DFT results

Cu, at p = 3 GPa by PW91 → volume 11.8 Å³/atom; vs observed: Cu (Fm-3m) at ambient pressure: volume 11.81 Å³/atom (diffraction)
PtCs2C2 (P-3m1) by DFT-PBEsol (remark: without LO-TO splitting) → top optical phonon 1797 cm-1; vs observed: highest zone-centre phonon 1835 cm⁻¹ (powder, Raman)